1. NaO4I in I4_1/a, +2.4% uniaxial strain along [110]: LDA lattice constant c 11.29 Å, density 4.574 g/cm³, mean distance to the nearest neighbour 1.887 Å, shortest distance from I to its first shell of neighbours 1.781 Å, longest distance from I to its first shell of neighbours 1.785 Å, mean transverse strain -0.654 %; vs expt.: unstrained NaO4I (H0_4 type, I41/a): a = 5.33, c = 11.95 Å; unstrained NaO4I (tetragonal, I41/a): density 4174 kg/m³ (298 K)
2. Rh3Te8 in R-3, -2.25% uniaxial strain along [1-100]: PBEsol lattice constant c 10.98 Å, density 8.521 g/cm³, mean distance to the nearest neighbour 2.631 Å, shortest distance from Te to its first shell of neighbours 2.621 Å, longest distance from Te to its first shell of neighbours 2.891 Å, mean transverse strain 0.618 %
3. Fe2Co3Pt3 in P4mm, -0.5% uniaxial strain along [100]: PBEsol lattice constant c 7.196 Å, density 14.49 g/cm³, mean distance to the nearest neighbour 2.511 Å, shortest distance from Fe to its first shell of neighbours 2.446 Å, longest distance from Fe to its first shell of neighbours 2.790 Å, mean transverse strain 0.193 %
4. BrF3 in Cmc21, +1% biaxial strain in the (001) plane: PBE+D3(BJ) lattice constant c 5.987 Å, density 3.310 g/cm³, mean distance to the nearest neighbour 1.878 Å, shortest distance from F to its first shell of neighbours 1.807 Å, longest distance from F to its first shell of neighbours 2.136 Å; vs expt.: BrF3 (Cmc21): a = 5.315, b = 7.305, c = 6.624 Å (diffraction, on the paper's own axes)
5. PtTe in R-3m, +3% uniaxial strain along [1-100]: PBE+D3(BJ) lattice constant c 19.44 Å, density 11.94 g/cm³, mean distance to the nearest neighbour 2.612 Å, shortest distance from Te to its first shell of neighbours 2.612 Å, longest distance from Te to its first shell of neighbours 2.614 Å, mean transverse strain -1.210 %; vs expt.: unstrained PtTe (R-3m): a = 3.963, c = 19.98 Å (diffraction)
6. Sn2Ti2SSe7 in P3m1, +2.4% uniaxial strain along [11-20]: rev-vdW-DF2 (remark: doubtful) lattice constant c 23.98 Å, mean distance to the nearest neighbour 2.616 Å
7. Hf2Au in I4/mmm: PBEsol (remark: doubtful) lattice constant c 11.52 Å; vs expt.: a = 3.231, c = 11.606 Å (diffraction)
8. CdZnO2 in P-4m2: LDA lattice constant c 4.864 Å, density 6.497 g/cm³, mean distance to the nearest neighbour 2.011 Å, shortest distance from Zn to its first shell of neighbours 1.960 Å, longest distance from Zn to its first shell of neighbours 1.960 Å
9. trigonal lithium metaniobate, -2.4% biaxial strain in the (11-20) plane: PBE lattice constant c 13.68 Å, density 4.656 g/cm³, mean distance to the nearest neighbour 1.911 Å, shortest distance from O to its first shell of neighbours 1.872 Å, longest distance from O to its first shell of neighbours 2.320 Å, strain normal to the (11-20) plane 1.632 %; vs expt.: unstrained LiNbO3 (hexagonal, R3c): a = 5.147, c = 13.862 Å; unstrained LiNbO3 (trigonal 3m, R3c): density 4.64 g/cm³ (single crystal)
10. LaYCu2Sb4 in P4mm, -1.2% uniaxial strain along [100]: r2SCAN lattice constant c 10.38 Å, density 7.309 g/cm³, mean distance to the nearest neighbour 2.887 Å, shortest distance from Y to its first shell of neighbours 3.186 Å, longest distance from Y to its first shell of neighbours 3.333 Å, mean transverse strain 0.417 %
11. tin(IV) oxide (SnO2) in P3_121, -0.5% biaxial strain in the (10-10) plane: PBE lattice constant c 6.352 Å, density 4.543 g/cm³, mean distance to the nearest neighbour 1.967 Å, shortest distance from O to its first shell of neighbours 1.967 Å, longest distance from O to its first shell of neighbours 1.976 Å, strain normal to the (10-10) plane 0.548 %; vs expt.: unstrained SnO2 (P42/mnm): density 7 g/cm³ (288 to 298 K)
12. Sr2HfRuO6 in I4/m, +1.2% uniaxial strain along [110]: PBE lattice constant c 8.108 Å, density 6.908 g/cm³, mean distance to the nearest neighbour 2.141 Å, shortest distance from O to its first shell of neighbours 1.995 Å, longest distance from O to its first shell of neighbours 2.086 Å, mean transverse strain -0.220 %